{"formula": "TiMoN₂", "sg": "P-3m1, #164", "xc": "PET-OMat-S (machine-learned potential)", "lowest zone-center optical phonon frequency (negative if imaginary) [cm-1]": 191.6}
{"formula": "Mg₂SeTe", "sg": "R3m, #160", "xc": "r2SCAN", "remark": "without LO-TO splitting", "highest optical phonon frequency at Γ [cm-1]": 300}
{"formula": "CuI", "sg": "P3m1, #156", "case": "-2% biaxial strain in the (0001) plane", "xc": "r2SCAN+D3(BJ)", "(0001) out-of-plane strain [%]": 0.860}
{"formula": "SiBr₃", "sg": "C2/m, #12", "case": "+3.38% shear strain between [100] and [010]", "xc": "r2SCAN", "computed direct gap Eg,dir [eV]": 4.582}
{"formula": "CsZnAs3O6", "sg": "R3", "xc": "r2SCAN", "ρ_calc [g cm⁻³]": 4.229, "average nearest-neighbor distance [Å]": 1.897, "a [Å]": 9.393, "lattice parameter c [Å]": 8.002}
{"formula": "Ga₄P₃As", "sg": "P-4m2, #115", "case": "-1.6% biaxial strain in the (001) plane", "xc": "GW (G₀W₀@PBEsol)", "computed direct gap Eg,dir [eV]": 1.933}
{"formula": "CuO", "sg": "P63mc", "xc": "MACE-MPA-0 (machine-learned potential)", "remark": "doubtful: it relaxed to a cell whose proportions differ from the given one's by over 8%", "bulk elastic modulus [GPa]": 133}
{"formula": "PbCd₃Se₂Te₂", "sg": "Pm, #6", "case": "-2.4% biaxial strain in the (010) plane, other dimensions held", "xc": "SevenNet-l3i5 (machine-learned potential)", "strain energy [meV atom⁻¹]": 8.701, "mean in-plane normal stress in the tension-positive convention [GPa]": -1.554}
{"formula": "PtPdGeSi", "sg": "Pmc2₁, #26", "case": "+0.8% uniaxial strain along [001]", "xc": "PBEsol", "density of electronic states g(E) within roughly 0.2 eV on either side of the Fermi level [states/eV per atom]": 0.243, "strain energy [meV atom⁻¹]": 0.479, "uniaxial stress (tension positive) [GPa]": 1.325}
{"formula": "Sn₂GeTe₃", "sg": "P-3m1, #164", "case": "+2% biaxial strain in the (11-20) plane", "xc": "PET-MAD-S 1.6 (machine-learned potential)", "average volume per atom [Å^3/atom]": 31.3}
{"formula": "Sc2GaAlO6", "sg": "R3", "xc": "MACE-MPA-0 (machine-learned potential)", "C44 [GPa]": 83.15, "Poisson's ratio (Voigt–Reuss–Hill average)": 0.286, "aggregate compressional wave velocity VP [km/s]": 8.075, "polycrystalline shear wave velocity [km/s]": 4.423, "θD from the mean sound velocity [K]": 670.4}
{"formula": "Mg₅ZnO₆", "sg": "P31m, #157", "case": "+2.25% shear strain between [11-20] and [0001]", "xc": "PBE", "effective mass of electrons [m₀]": 0.33}
{"formula": "LiH", "sg": "Fm-3m, #225", "case": "-1% biaxial strain in the (111) plane", "xc": "LDA", "computed bandgap [eV]": 2.57}
{"formula": "Ge₅HfN₈", "sg": "Pm, #6", "xc": "PBE", "effective mass of electrons [m₀]": 0.25}
{"formula": "TaSi2C3", "sg": "P3m1", "xc": "PET-OMat-S (machine-learned potential)", "E_f [eV atom⁻¹]": -0.02}
{"formula": "CoPtNi2", "sg": "R-3m", "xc": "r2SCAN+rVV10", "remark": "doubtful: it includes the strain energy of another functional's geometry", "E_f [eV atom⁻¹]": 0.02}
{"formula": "PbMoCSn", "sg": "P3m1", "xc": "LDA", "computed bandgap [eV]": 0.00}
{"formula": "Re2S3Te", "sg": "P3m1", "xc": "PBE+D3(BJ)", "E_f [eV atom⁻¹]": -0.23}
{"formula": "Pb2HfTiO6", "sg": "P4mm", "case": "+1% uniaxial strain along [001]", "xc": "PBE0", "computed bandgap [eV]": 4.24}
{"formula": "CSi5", "sg": "P3m1", "xc": "PET-MAD-S 1.6 (machine-learned potential)", "E_f [eV atom⁻¹]": 0.26}
{"formula": "TiTaMo₂", "sg": "Fm-3m, #225", "xc": "PBE", "bulk elastic modulus [GPa]": 200}
{"formula": "Hf₃TiN₄", "sg": "Pm-3m, #221", "xc": "WC", "density of electronic states g(E) within roughly 0.2 eV on either side of the Fermi level [states/eV per atom]": 0.373}
{"formula": "W₂Se₃Te", "case": "nanosheet, -1% biaxial strain in its plane", "xc": "r2SCAN+rVV10", "remark": "doubtful", "E_vac − E_CBM [eV]": 3.80}
{"formula": "WMoCuAl₅", "sg": "P4/mmm, #123", "case": "+3% biaxial strain in the (110) plane, other dimensions held", "xc": "PBE", "strain energy [meV atom⁻¹]": 29.69, "mean in-plane normal stress in the tension-positive convention [GPa]": 10.04}
{"formula": "Hf₃VO₈", "sg": "Pmmm, #47", "xc": "PBE", "remark": "doubtful", "density of electronic states g(E) within roughly 0.4 eV on either side of the Fermi level [states/eV per atom]": 0.212, "degree of spin polarisation around EF [%]": 99.57}
{"formula": "hcp Ru", "sg": "P63/mmc", "xc": "r2SCAN", "density of electronic states g(E) within roughly 0.2 eV on either side of the Fermi level [states/eV per atom]": 0.740, "average Fermi velocity [10⁵ m/s]": 7.353}
{"formula": "Ni", "sg": "Fm-3m, #225", "xc": "PBE", "C11 [GPa]": 278.9, "C12 [GPa]": 158.7, "C44 [GPa]": 132.3, "Poisson's ratio (Voigt–Reuss–Hill average)": 0.291, "aggregate compressional wave velocity VP [km/s]": 6.041, "polycrystalline shear wave velocity [km/s]": 3.279, "experimental value": "C11 245 GPa (single crystal, 300 K), C12 147.3 GPa (single crystal, 293 K, adiabatic), C44 124 GPa (single crystal, resonant frequency in saturating field), Poisson's ratio 0.312 (polycrystal, 293 K, soft), longitudinal speed of sound 5.83 km/s, transverse speed of sound 2929 m/s (293 K, unmagnetized, soft)"}
{"formula": "NiGe", "sg": "P2₁3, #198", "xc": "RPBE", "density of electronic states g(E) within roughly 0.2 eV on either side of the Fermi level [states/eV per atom]": 0.384}
{"formula": "Eu₃Ag₈B₆", "sg": "Fmmm, #69", "xc": "PBE+U", "net magnetization [μB per atom]": 1.27}
{"formula": "NiTe", "sg": "P63/mmc", "xc": "PBE", "average volume per atom [Å^3/atom]": 19.3}
{"formula": "In5PAs4", "sg": "I-4", "case": "+2% biaxial strain in the (001) plane, other dimensions held", "xc": "SevenNet-0 (machine-learned potential)", "remark": "without LO-TO splitting", "highest optical phonon frequency at Γ [cm-1]": 267}
{"formula": "Lu₂RuFeSi₂", "sg": "P-4m2, #115", "xc": "PBEsol", "E_f [eV atom⁻¹]": -0.77}